1. (110) cubic AuInSn surface (F-43m), film thickness 4.7 Å: GGA-PBEsol E_surf 0.67 J/m2
2. (110) orthorhombic Pd3Ti2 surface (Cmcm), film thickness 8.9 Å: HSE06 hybrid DFT (remark: doubtful: it includes the strain energy of another functional's geometry) E_surf 1.85 J/m2
3. Y10In3Te3 (P-62m), neutral In-on-Te antisite, 32-atom cell, from the pure elements: r2SCAN+D3(BJ)-ATM defect formation enthalpy ΔH_f 1.47 eV
4. rhombohedral CoRu3Y2 (R-3m): WC electronic density of states near the Fermi level (within about 0.4 eV) 1.169 states/eV per atom, spin polarisation in the vicinity of the Fermi level -21.95 %, largest atomic spin magnetic moment 0.911 μ_B
5. (001) tetragonal Cu4Ni4Rh surface (I4/mmm), film thickness 7.0 Å: HSE06 hybrid DFT (remark: doubtful: it includes the strain energy of another functional's geometry) E_surf 0.94 J/m2
6. MgPdSr, slab cut parallel to the (100) plane, about 8 Å thick, with silicon in place of the outermost palladium: HISS calculated E_gap 0.00 eV
7. tetragonal ordered Hf0.5Zr2.5In2 (P4/mmm): GGA-PBEsol (remark: without LO-TO splitting) ω_max(Γ) 191 cm-1
8. Ca2RhGeSn (C2/m), (010) surface, 8.8 Å film: r2SCAN meta-GGA mean distance to the closest neighbouring atom 2.696 Å, film thickness t from the outermost nuclear positions 7.388 Å, closest atom–atom distance 2.355 Å
9. cubic Ca2HN (Fd-3m): GGA-PBEsol cell volume per atom 15.5 Å^3/atom [experimental value: volume 16.28 Å³/atom (293 K, diffraction)]
10. tetragonal OSb2Sr4 (I4mm): MACE-MPA-0 (machine-learned potential) (remark: doubtful) cell volume per atom 31.0 Å^3/atom
11. monoclinic BiIn3Sb2Te9 (Cm), ultrathin sheet, 2 ML: HSE12s calculated E_gap 0.49 eV
12. ScTiRu6B (F-43m): PBEsol+DMFT calculated E_gap 0.00 eV
13. monoclinic Al3As2B3P4 (Cm), Ga_{B} center (next to 1 As and 3 P), 1-in-6 replacement: r2SCAN+D3(BJ)+SOC substitutional energy -1.29 eV
14. trigonal Ba3Cu2O9Ru (P-3m1), neutral V_{O} center (next to 2 Cu), supercell size: 30 atoms, reference: pure elements: r2SCAN+D3(BJ)-ATM (remark: doubtful: it includes the strain energy of another functional's geometry) defect formation enthalpy ΔH_f 0.51 eV
15. trigonal C2N3Ta4W (P3m1): HSE06 hybrid DFT electronic density of states near the Fermi level (within about 0.4 eV) 0.222 states/eV per atom
16. rhombohedral BaCu4P2 (R-3m), Zn_{Cu} center (6-fold site), 1-in-16 replacement: HSE06 hybrid DFT electronic density of states near the Fermi level (within about 0.4 eV) 0.150 states/eV per atom
17. orthorhombic TeZn (C222): r2SCAN meta-GGA lattice parameter a 4.299 Å, lattice parameter b 7.445 Å, c-axis lattice parameter 9.716 Å, theoretical density 6.183 g cm⁻³, mean distance to the closest neighbouring atom 2.691 Å, average distance from Te to its 4 nearest neighbors 2.691 Å [experimental value: TeZn (F-43m): density 5.65 g/cm³]
18. (001) monoclinic Ca4InPd surface (C2/c), film thickness 8.4 Å: GGA-PBEsol E_surf 0.73 J/m2
19. (101) tetragonal BiNbO4 surface (I4_1/a), film thickness 9.6 Å: GGA-PBEsol electron affinity χ 3.05 eV
20. tetragonal Ga2MgPd5 (I4/mmm), neutral Mg_{Ga} center, supercell size: 32 atoms, reference: pure elements: optB88-vdW (remark: doubtful: it includes the strain energy of another functional's geometry) defect formation enthalpy ΔH_f -0.23 eV
21. AuNi3Sn3 (Cm), (010) surface, 4.0 Å film: HSE06 hybrid DFT work function 4.61 eV
22. triclinic Ga3Nb10Sn3 (P1), neutral V_{Ga} center (next to 2 Ga and 8 Nb), supercell size: 32 atoms, reference: pure elements: r2SCAN meta-GGA defect formation enthalpy ΔH_f 3.30 eV
23. (001) tetragonal AuLi2Sn2 surface (I4_1/amd), film thickness 9.8 Å: HSE06 hybrid DFT (remark: doubtful) electronic density of states near the Fermi level (within about 0.2 eV) 0.406 states/eV per atom
24. Sc3HfAl8 (P3m1), neutral Sc vacancy (next to 12 Al, 1 Hf and 3 Sc), 36-atom cell, from the pure elements: HSE06 hybrid DFT (remark: doubtful: it includes the strain energy of another functional's geometry) defect formation enthalpy ΔH_f 2.85 eV
25. KH4F5 (I41/a), Se substituting for F (3-fold site), 1 in 20: GW (G0W0@r2SCAN) (remark: doubtful) calculated widest band gap in the vicinity of the Fermi level 5.227 eV
26. AgAuMg2, slab cut parallel to the (110) plane, about 9 Å thick, with palladium in place of the outermost silver: GGA-PBEsol (remark: doubtful: the k-mesh, or the interpolation on it, may be too coarse) work function 4.07 eV
27. tetragonal ordered LaPd2Ga1.5Al0.5 (P-4m2), neutral V_{Ga} center (4-fold site), supercell size: 30 atoms, reference: pure elements: r2SCAN meta-GGA defect formation enthalpy ΔH_f 1.89 eV
28. tetragonal Ba3Mg2 (P4/mmm): r2SCAN+SOC cell volume per atom 47.0 Å^3/atom
29. tetragonal La2P3Rh4Sc (P-4m2), As_{P} center (8-fold site), 1-in-12 replacement: r2SCAN meta-GGA substitutional energy 0.06 eV
30. (11-20) rhombohedral C2Y3 surface (R-3m), film thickness 3.6 Å: r2SCAN meta-GGA E_surf 1.22 J/m2
31. orthorhombic FGaSe (Pnnm), ultrathin sheet, 2 ML: MS-B86bl calculated minimum direct band gap 3.265 eV
32. (001) orthorhombic S2Sc3Se surface (Immm), film thickness 16.7 Å: HSE06 hybrid DFT calculated E_gap 0.00 eV